Calculated properties

A bismuth dopant on an antimony site in tetragonal Ga$_4$GeSb$_2$Te (space group I-42m) (1 in 10) was studied in PBEsol, where its substitution energy E$_{sub}$ equals 0.42 eV.

A neutral Mo vacancy in MoPt3Ni3 (space group P63/m) (28-atom cell, from the pure elements) was studied in optPBE-vdW (remark: doubtful: it includes the strain energy of another functional's geometry), where its defect formation energy equals 1.80 eV.

A (10-10)-oriented surface of trigonal KRhSe$_2$ (space group P-3m1) (9.9 Å film) was studied in PBEsol, where its specific surface energy equals 0.55 J/m2.

monoclinic MgHf$_3$ZrN$_5$ (space group Cm) was studied in r2SCAN, where its mean atomic volume equals 11.4 Å³ per atom.

Within r²SCAN+SOC, a neutral missing tantalum atom (site 3 of 3) in orthorhombic Ta$_3$W$_2$N$_5$ (space group Amm2) (50-atom cell) is found to have a density of states within about 0.4 eV of the Fermi energy of 0.265 states/eV per atom.

Within LDA, the (010) surface of Ba2Au6AgZn (space group C2/m) (13.8 Å film) is found to have a computed energy band gap of 0.00 eV.

Within HSE06, tetragonal Ba$_2$Pb$_2$HfZr$_3$O$_{12}$ (space group P-4m2) is found to have a CBM effective mass of 0.37 m₀.

As measured, CaIrO3 (Cmcm) has a saturation moment per atom of 0.008 μB (polycrystal, 5 K, SQUID magnetometry). Within LDA, CaIrO3 (space group Cmcm) is found to have a total magnetic moment per atom of 0.09 μB per atom.

An aluminum dopant on a gallium site in orthorhombic Sr$_4$GaSi$_3$ (space group Pmm2) (1 in 4) was studied in HSE06, where its substitution energy E$_{sub}$ equals 0.39 eV.

orthorhombic Mg$_3$In$_2$Ga (space group Cmmm) was studied in r2SCAN, where its mean atomic volume equals 21.3 Å³ per atom.

Cd substituting for Au in Au2Sn3 (space group R-3c) (1 in 12) was studied in r2SCAN, where its density of states within about 0.4 eV of the Fermi energy equals 0.417 states/eV per atom.

A tungsten dopant on a zirconium site in rhombohedral Hf$_3$Zr$_3$NbN$_8$ (space group R-3m) (1 in 6) was studied in PBEsol, where its substitution energy E$_{sub}$ equals 3.44 eV.

Within LDA, tetragonal CaMgMo$_2$O$_8$ (space group P422) (remark: doubtful) is found to have a hole effective mass (harmonic mean over directions) of 1.776 m₀.

Within PBEsol, rhombohedral La$_4$AuAg$_2$Ga (space group R-3m) is found to have a lowest zone-centre optic mode frequency (negative when imaginary) of 41.10 cm⁻¹.

An indium dopant on a titanium site in monoclinic Ti$_2$MnSe$_6$ (space group C2/m) (1 in 6) was studied in LDA (remark: doubtful: it includes the strain energy of another functional's geometry), where its substitution energy E$_{sub}$ equals 3.09 eV.

The (010) surface of Pb3SnS4 (space group P21/m) (8.3 Å film) was studied in LDA, where its VBM depth below vacuum equals 4.88 eV.

Within r²SCAN+rVV10, rhombohedral InSbSnS (space group R3m) is found to have a mean atomic volume of 30.1 Å³ per atom.

Within r2SCAN, a lanthanum dopant on an yttrium site in orthorhombic YTaN$_2$ (space group Pnma) (1 in 8) is found to have a density of states within about 0.4 eV of the Fermi energy of 0.204 states/eV per atom.

monoclinic Cs$_6$GaBAs$_4$ (space group C2) was studied in PBEsol, where its transverse wave speed c$_T$ in a polycrystalline solid equals 0.988 km s⁻¹ and its Debye characteristic temperature from elastic data equals 96.47 K.

MgCd6Se3Te4 (space group R3m) was studied in BEEF-vdW, where its computed largest eigenvalue gap in the neighborhood of the Fermi level equals 0.381 eV and its computed energy of the lowest unoccupied state relative to the highest occupied state equals 0.381 eV.

Within HSE06, tetragonal CaLa$_2$Zn (space group P4mm) is found to have a density of states within about 0.4 eV of the Fermi energy of 0.964 states/eV per atom.

tetragonal InGaAs$_2$ (space group P-4m2) was studied in r2SCAN, where its mean atomic volume equals 25.5 Å³ per atom.

A (100)-oriented surface of orthorhombic ZrCoGe (space group Pnma) (13.0 Å film) was studied in r2SCAN, where its specific surface energy equals 2.19 J/m2.

Within MS-B86bl, a neutral missing germanium atom (next to 4 Si) in monoclinic Ge$_3$Si$_4$C$_3$ (space group Cm) (30-atom cell) is found to have a density of states within about 0.4 eV of the Fermi energy of 0.161 states/eV per atom.

Within PET-OMat-S (machine-learned potential), a neutral native scandium interstitial in monoclinic Y$_3$Sc$_3$In$_2$N$_8$ (space group Pm) (32-atom cell, from the pure elements) is found to have a defect formation energy of 4.48 eV.

Within PBEsol, rhombohedral MnScBiFeO$_6$ (space group R3) (remark: doubtful: the cell and its end members may not have kept one structure) is found to have a ΔE$_{mix}$ vs. R-3 MnBi$_2$FeO$_6$ and R-3 MnSc$_2$FeO$_6$ of 23.80 meV/atom.

A (110)-oriented surface of tetragonal MgAgSn (space group I4/mmm) (4.5 Å film) was studied in N12 (remark: doubtful: it includes the strain energy of another functional's geometry), where its specific surface energy equals 0.67 J/m2.

Within HSE12s, a (110)-oriented surface of orthorhombic Fe$_3$Co$_2$Pt$_4$Ni (space group Pmm2) (8.6 Å film) is found to have a total magnetic moment per atom of 1.73 μB per atom.

Within BLYP, W2PtAl3 (space group R-3m) is found to have a density of states within about 0.4 eV of the Fermi energy of 0.405 states/eV per atom.

Neutral arsenic on the aluminum site in trigonal AlB$_2$As$_3$ (space group P3m1) (54-atom cell) was studied in PBEsol, where its computed energy of the lowest unoccupied state relative to the highest occupied state equals 0.128 eV.

Within r²SCAN+D3(BJ)+SOC, triclinic HgTeCl (space group P-1) is found to have a mean atomic volume of 31.2 Å³ per atom.

triclinic Li$_4$Tl$_2$Al$_2$Se$_5$S$_3$ (space group P1) was studied in SevenNet-0 (machine-learned potential), where its ΔE$_{mix}$ vs. I-4 Li$_2$TlAlSe$_4$ and I-4 Li$_2$TlAlS$_4$ equals -0.036 meV/atom.